DFT results

Na2Bi2S3Se in Imm2, -3.6% uniaxial strain along [010] by rVV10 => theoretical smallest direct gap 0.677 eV
Zr3Co2Ni2Si5 in Pmm2 by MACE-MPA-0 (machine-learned potential) => bulk modulus 146 GPa
InGa<sub>4</sub>Sb<sub>5</sub> in R3m by r2SCAN+rVV10 (remark: doubtful: it includes the strain energy of another functional's geometry) => ΔH<sub>f</sub> -0.18 eV per atom
HgBe<sub>2</sub>STe<sub>2</sub> in P3m1 by PET-OMat-S (machine-learned potential) (remark: without LO-TO splitting) => highest-frequency Γ mode without LO–TO splitting 573 cm⁻¹
Ge2STe in Cm, -1.5% biaxial strain in the (100) plane by LDA => maximum first-shell Ge–neighbour separation r<sub>max</sub> 3.070 angstrom, out-of-plane strain ε<sub>⊥</sub> for the (100) orientation 1.619 %
TaNbMo<sub>2</sub> in Pmmm, strained +3% in shear between [010] and [001] by PBE => density of states within about 0.2 eV of the Fermi energy 0.641 states/eV per atom, average electron speed at the Fermi level 6.875 10⁵ m/s, strain energy 4.847 meV atom⁻¹, shearing stress (τ) 3.145 GPa
Pb<sub>2</sub>HfSnO<sub>6</sub> in P4/mmm, in the Pb<sub>2</sub>TiSnO<sub>6</sub> lattice by PBE => theoretical smallest direct gap 2.511 eV
W<sub>6</sub>ZnSiSe<sub>6</sub> in P-6 by PET-OMAD-S (machine-learned potential) => mean atomic volume 18.4 Å³/atom
ZnHgTe<sub>2</sub> in R3m by PET-OMAD-S (machine-learned potential) => lowest optical phonon frequency at Γ (imaginary shown as negative) 24.51 cm⁻¹
Zr2P2ClBr, sheet, +2% biaxial strain in its plane by PBEsol => conduction-band effective mass 0.78 m_0
GeF<sub>2</sub> in Pnma, (010) in-plane biaxial strain of +3%, no out-of-plane cell relaxation by PBE0@PBE => theoretical band gap E<sub>g</sub> 5.96 eV
fcc Co by PBE => magnetic moment 1.62 μ_B/atom; vs expt.: saturation moment per atom = 1.7 μB (fcc, approximate value)
CoRh<sub>2</sub>O<sub>4</sub> in Fd-3m, (001) in-plane biaxial strain of +2%, no out-of-plane cell relaxation by PBEsol (remark: doubtful: the gap is so narrow that the bands may be inverted) => conduction-band effective mass 0.40 m_0
Au2Pb in Fd-3m, -1.6% biaxial strain in the (001) plane by r2SCAN (remark: doubtful: the k-mesh, or the interpolation on it, may be too coarse; without LO-TO splitting) => highest-frequency Γ mode without LO–TO splitting 180 cm⁻¹
HfTiO4 in P-3m1 by PBE => conduction-band effective mass 1.21 m_0
AgInW<sub>2</sub>O<sub>8</sub> in P2/c by PBEsol => theoretical smallest direct gap 1.949 eV; vs expt.: AgInW2O8 (P2/c): band gap = 3.12 eV (nanostructure, UV-vis diffuse reflectance)
MgZnSe<sub>2</sub> in P3m1 by GW (G₀W₀@PBE) => theoretical band gap E<sub>g</sub> 2.70 eV
ScGaAl4N6 in Cm by PBE => theoretical smallest direct gap 3.585 eV
CuAgBr<sub>2</sub> in R3m, ε = -3% along [0001], all other strain components zero by PBEsol => mean nearest-neighbour (NN) spacing 2.459 angstrom, shortest bond length from Cu to its first coordination sphere 2.411 angstrom, maximum first-shell Cu–neighbour separation r<sub>max</sub> 2.432 angstrom
Ba<sub>3</sub>SrZr<sub>2</sub>O<sub>8</sub> in Amm2, ε = +3% along [001], all other strain components zero by mBJ (remark: doubtful) => conduction-band effective mass 0.65 m_0
GeSi<sub>2</sub>O<sub>6</sub> in C2, +0.75% uniaxial strain parallel to [001] by r2SCAN (remark: doubtful) => direction-averaged hole mass m<sub>h</sub> (harmonic mean) 3.640 m_0
HfSnO<sub>4</sub> in P2<sub>1</sub>/m by PBE (remark: doubtful) => direction-averaged hole mass m<sub>h</sub> (harmonic mean) 4.235 m_0
Ir3MnN in Pm-3m by PBE (remark: not the ground state) => mean atomic volume 13.6 Å³/atom
CaH<sub>2</sub>O<sub>2</sub>, 2D slab, in-plane strain: -3%, biaxial by PBE => strain energy 9.370 meV atom⁻¹, average in-plane stress σ<sub>2D</sub> (+ tensile, − compressive) -2.044 N/m
KBe<sub>2</sub>BO<sub>3</sub>F<sub>2</sub> in R-3c by LDA => theoretical band gap E<sub>g</sub> 5.95 eV; vs expt.: KBe2BO3F2 (R32): optical gap = 9.7 eV (7 K, lowest)
NaLuS<sub>2</sub> in R-3m, +3% uniaxial strain parallel to [1-100] by PBEsol => lowest optical phonon frequency at Γ (imaginary shown as negative) 115.2 cm⁻¹
Sn<sub>3</sub>Ge<sub>2</sub> in P4/mbm by PBE (remark: without LO-TO splitting) => highest-frequency Γ mode without LO–TO splitting 123 cm⁻¹
zinc-blende GaAs in F-43m by r2SCAN (remark: without LO-TO splitting) => highest-frequency Γ mode without LO–TO splitting 265 cm⁻¹; vs expt.: highest zone-centre phonon = 269.1 cm⁻¹ (polycrystal, 295 K, micro-Raman)
AlGa<sub>3</sub>SbP<sub>3</sub> in R3m by PBE => theoretical band gap E<sub>g</sub> 0.54 eV
V<sub>2</sub>ZrTiN<sub>4</sub> in Pmm2 by PBEsol => D<sub>calc</sub> 6.427 g/cm³, mean nearest-neighbour (NN) spacing 2.066 angstrom, lattice parameter along the a axis 2.996 angstrom, lattice constant b 4.277 angstrom, unit-cell edge length c 5.988 angstrom, avg. NN distance at the V site (6 neighbors) 2.098 angstrom
SiGe<sub>3</sub>O<sub>8</sub> in C2, +1% uniaxial strain parallel to [100] by PBEsol => theoretical band gap E<sub>g</sub> 3.74 eV
BiSbSe<sub>2</sub>Te, 2D slab, in-plane strain: +3%, biaxial by HSE06@PBE => electron affinity (EA) 5.01 eV